DFT results

When B4ScV (No. 191) is calculated with r2SCAN, the ΔHf is -0.89 eV per atom. When Nb2Ta13 (No. 136) is calculated with r2SCAN, the ΔHf is 0.00 eV per atom. When Ge2K2O3 (No. 199) is calculated with r²SCAN+rVV10, the ΔHf is -1.64 eV per atom. When BGeO3 (No. 14) is calculated with HSE06, the ΔHf is -1.94 eV per atom. When MoN8Ti7 (No. 225) is calculated with r2SCAN, the ΔHf is -1.75 eV per atom. We ran PBEsol on B2 PtSc (No. 221) and found that its ΔHf is -1.21 eV per atom. Experiment gives it a formation enthalpy of -209.6 kJ/mol. When KSb2Se4 (No. 2) is calculated with r²SCAN+rVV10, the ΔHf is -0.57 eV per atom. We ran r2SCAN on BiZr3Te2 (P-62m) and found that its ΔHf is -0.80 eV per atom.